Computed values

We ran DFT (r2SCAN) on lautite (CuAsS) [Pnma] and found that its average volume per atom is 19.3 Å^3/atom. Experiment gives it a volume of 19.37 Å³/atom (diffraction).
When Sc4ZrTiO2 [P-6m2] (1 + 1 superlattice) is calculated with DFT (r2SCAN), the average volume per atom is 16.8 Å^3/atom.
We ran rVV10 on laitakarite (Bi4Se2S) and found that its average volume per atom is 31.0 Å^3/atom.
We ran PET-MAD-S 1.6 (machine-learned potential) on NaPoS2 [I41/amd] and found that its average volume per atom is 24.0 Å^3/atom.
We ran EAM (force field) on Co4NiAg [Amm2] and found that its average volume per atom is 12.3 Å^3/atom.
When CuBSeS [I212121] ((1,1) superlattice) is calculated with rSCAN, the average volume per atom is 15.4 Å^3/atom.
We ran SevenNet-l3i5 (machine-learned potential) on CsAg2IBrCl [Pmmn] ((2,2) superlattice) and found that its average volume per atom is 38.8 Å^3/atom.
We ran DFT (PBEsol) on MoWCr4 [F-43m] ((1,1) superlattice) and found that its average volume per atom is 12.7 Å^3/atom.